DFT results

fcc aluminum was studied in PBEsol, where its phonon-limited resistivity at 300 K equals 2.3 μΩ cm. When it is measured, the resistivity is 2.8 μΩ cm (293 K). cassiterite (stannic oxide) (-3% equibiaxial strain in (001)) was studied in rigid-ion Morse (force field), where its energy relative to the unstrained cell equals 28.94 meV/atom and its mean in-plane stress, positive in tension equals -13.43 GPa. AuCu3-type YIn3 in Pm-3m (-1.5% biaxial strain in the (001) plane) was studied in PBE, where its volume equals 24.4 Å³/atom. When unstrained YIn3 (Pm-3m) is measured, the volume is 24.33 Å³/atom (diffraction). Within PBEsol, rhombohedral alane in R$\bar{3}$c, No. 167 (-1% equibiaxial strain in (10$\bar{1}$0)) is found to have a shear modulus (Hill average) of 50.48 GPa, a Young's modulus (Hill average) of 109.2 GPa, an energy relative to the unstrained cell of 1.136 meV/atom, a mean in-plane stress, positive in tension of -1.284 GPa and a Poisson's ratio (Hill average) of 0.081. Within PBE, tetragonal calcium acetylide in I4/mmm, No. 139 (external pressure of 10 GPa) is found to have a calculated band gap of 0.76 eV. tetragonal TiCd in P4/nmm, No. 129 was studied in PBEsol (remark: doubtful), where its mean Fermi velocity equals 3.747 10⁵ m/s. Within PBEsol, hexagonal tungsten carbide (+1.5% equibiaxial strain in (10$\bar{1}$0)) (remark: without LO-TO splitting) is found to have a top optical phonon of 604 cm-1. zinc-blende ZnO ([110] axis strained uniaxially by +2.4%) was studied in PBE+D3(BJ), where its mean electron mass equals 0.12 m_e. Measurements on unstrained ZnO (hexagonal (C6v), P63mc) find an electron mass of 0.28 m_e (single crystal). rhombohedral B$_2$AsSb in R3m, No. 160 (+3% equibiaxial strain in (11$\bar{2}$0)) was studied in PBEsol, where its strain normal to the (11-20) plane equals -0.877 %. zinc-blende aluminium phosphide was studied in PBEsol, where its density equals 2.350 g/cm³, its mean distance to the nearest neighbour equals 2.369 Å, its lattice constant a equals 5.471 Å and its mean distance from the Al site to its 4 nearest neighbours equals 2.369 Å. Experimentally, AlP (F-43m) has a density of 2.4 g/cm³ (cubic, 300 K) and a = 5.451 Å (cubic). Within PBEsol, cubic cadmium sulphide in F$\bar{4}$3m, No. 216 is found to have a calculated smallest direct gap of 0.971 eV. In the lab, it shows a band gap of 2.42 eV (sphalerite, 298 K). hexagonal LiPt in P$\bar{6}$m2, No. 187 was studied in r2SCAN (remark: without LO-TO splitting), where its top optical phonon equals 431 cm-1. Within PBEsol, AlInSb2 in P-4m2 is found to have a volume of 31.8 Å³/atom. Within PET-OMAD-S+D3(BJ) (machine-learned potential), LuVS4 in I41/amd (remark: without LO-TO splitting) is found to have a top optical phonon of 518 cm-1. Within LDA, cubic Al$_4$Sb$_3$As in P$\bar{4}$3m, No. 215 is found to have a hole mass (harmonic mean over directions) of 0.177 m_e, a shear modulus (Hill average) of 32.60 GPa, a Young's modulus (Hill average) of 82.89 GPa, a highest zone-centre vibration of the computed cell of 354.8 cm⁻¹, an energy of mixing from AlAs and AlSb in the F-43m structure of 22.40 meV/atom and a Poisson's ratio (Hill average) of 0.271. Within PBEsol, zinc-blende CdSe in F-43m is found to have a volume of 28.2 Å³/atom. Experimentally, CdSe (P63mc) has a volume of 28.05 Å³/atom (diffraction).